monoclinic AlNbO4 (C2/m), (001) surface, 18.5 Å film by DFT-PBEsol → ionisation energy 6.92 eV
trigonal MgGeN₂(112̄0) surface (P3m1), 6.5 Å thin film by r2SCAN+D3(BJ) → E_surf 1.48 J/m²
orthorhombic palladium nickel germanide (PdNiGe) (Amm2), (010)-oriented surface, 22.2 Å thin film by DFT-PBE → average nearest-neighbour interatomic distance 2.411 Å, distance between the top and bottom atomic planes of the slab 20.86 Å, minimum interatomic distance 2.323 Å
δ-NbNi₃(100) surface, 4.2 Å thin film by r2SCAN+rVV10 (remark: doubtful: it includes the strain energy of another functional's geometry) → E_surf 2.64 J/m²
Hf₃S₅Te, neutral vacancy on the S sublattice (site 4 of 5) in a sheet, 27-atom cell, μi = μi(pure element) by RPBE (remark: doubtful: it includes the strain energy of another functional's geometry) → E_f 3.60 eV
hafnium zirconium selenide (Hf₂ZrSe₆), Ta substitutional on Hf in a sheet, 16.7% Ta substitution by DFT-PBEsol (remark: doubtful) → total magnetization of the cell 0.494 μ_B, largest single-site spin moment (m_max) 0.094 μ_B
hexagonal intermetallic ScHf₃(0001) surface (P6₃/mmc), 5.0 Å thin film by revPBE (remark: doubtful: it includes the strain energy of another functional's geometry) → E_surf 1.47 J/m²
cubic ordered AlSb₀.₂₅As₀.₇₅ (P4̄3m) by DFT-r2SCAN → average volume per atom 24.4 Å3/atom
rhombohedral LiCuHBr(112̄0) surface (R3m), 3.8 Å thin film by DFT-PBE → distance between the top and bottom atomic planes of the slab 2.318 Å, minimum interatomic distance 1.547 Å
beta-Ge₃N₄(0001) surface (P6₃/m), 6.2 Å thin film by GLLB-SC → theoretical bandgap energy 2.75 eV
monoclinic ordered BiBr₁.₅I₁.₅ (Cm), 2D slab, 2 layers thick by PBE0@PBE (remark: doubtful) → ionisation energy 7.35 eV
tetragonal Ba₄Ru₂TaNbO₁₂ (I4/mmm) by DFT-r2SCAN (remark: doubtful: it includes the strain energy of another functional's geometry) → heat of formation -2.73 eV per atom
monoclinic TiPt₃SSe₇ (Pm), Br substitutional on Se (site 6 of 7), 14.3% Br substitution by DFT-PBE → density of states within about 0.4 eV of the Fermi energy 0.349 states/eV per atom
InGa2Al3N6 (P1), Pb substituting for Ga (site 2 of 2), 1 in 4 by PBE+D3(BJ) → theoretical largest energy gap near the Fermi level 0.974 eV, theoretical HOMO-LUMO gap 0.000 eV
tetragonal vanadium antimonide (VSb₂) (I4/mcm), (101)-oriented surface, 6.3 Å thin film by DFT-PBEsol → average nearest-neighbour interatomic distance 2.663 Å, distance between the top and bottom atomic planes of the slab 4.940 Å, minimum interatomic distance 2.537 Å
orthorhombic Zn₂NCl(010) surface (Pna2₁), 10.9 Å thin film by MACE-MPA-0 (machine-learned potential) → E_surf 0.66 J/m²
hexagonal indium telluride (InTe) (P6̄m2), 2D slab, 3 layers thick by PBE+D3(BJ) → cleaving energy 0.31 J/m²
rhombohedral silver indium telluride (AgInTe₂) (R3m), (112̄0)-oriented surface, 7.0 Å thin film by DFT (LDA) → electron affinity 4.72 eV
orthorhombic tungsten tantalum silicide (WTaSi₄) (Cmmm), (100)-oriented surface, 9.2 Å thin film by DFT (LDA) (remark: doubtful: it includes the strain energy of another functional's geometry) → E_surf 2.57 J/m²
layered LiTiO₂(112̄0) surface, 5.8 Å thin film by DFT-r2SCAN → E_surf 1.85 J/m²
monoclinic intermetallic RhCo(001) surface (C2/m), 15.8 Å thin film by SevenNet-0 (machine-learned potential) → E_surf 1.84 J/m²
trigonal Hf₄TaS₆Te₄ (P3̄m1), I substitutional on Te (site 2 of 2), 1 of 16 replaced by r2SCAN+D3(BJ) → substitution energy E_sub -0.15 eV
rhombohedral ordered InP₀.₅Sb₀.₅(112̄0) surface (R3m), 6.5 Å thin film by SevenNet-0 (machine-learned potential) → E_surf 0.34 J/m²
wurtzite InN(101̄0) surface, 12.3 Å thin film by DFT-PBE → ionisation energy 5.13 eV
tetragonal ordered PtGe₀.₅Si₀.₅(110) surface (P4mm), 4.9 Å thin film by DFT-PBEsol → vacuum work function 4.85 eV
rock-salt SnSe(110) surface, 10.5 Å thin film by SCAN (remark: doubtful: it includes the strain energy of another functional's geometry) → E_surf 0.39 J/m²
zinc-blende BP(110) surface, 20.9 Å thin film by DFT-PBEsol → ionisation energy 5.49 eV
CsRb3As4O8 (Pm) by DFT-PBEsol → heat of formation -1.51 eV per atom
rhombohedral BN by DFT (LDA) → theoretical largest energy gap near the Fermi level 4.008 eV, theoretical HOMO-LUMO gap 4.008 eV [measured: optical gap 5.95 eV (3-layer polytype, 8 K, micro-photoluminescence)]
TaNbP2 (Imm2), Ge substituting for P (next to 4 Nb and 2 Ta), 1 in 18 by DFT-PBE → unit-cell parameter a 3.335 Å, lattice constant b 3.368 Å, c-axis length 11.43 Å, mean distance between the dopant and its 6 nearest neighbours 2.601 Å, atomic volume change ΔΩ/Ω0 0.591 %
monoclinic ordered TiSi₁.₅Ge₀.₅(100) surface (C2), 4.2 Å thin film by DFT-PBE → E_surf 1.45 J/m²
fluorite ThO₂, F substitutional on O, 1 of 16 replaced by DFT-r2SCAN → theoretical largest energy gap near the Fermi level 4.691 eV, theoretical HOMO-LUMO gap 0.000 eV [measured: undoped ThO2 (fluorite (cubic), Fm-3m): band gap 5.4 eV (single crystal, spectroscopic ellipsometry)]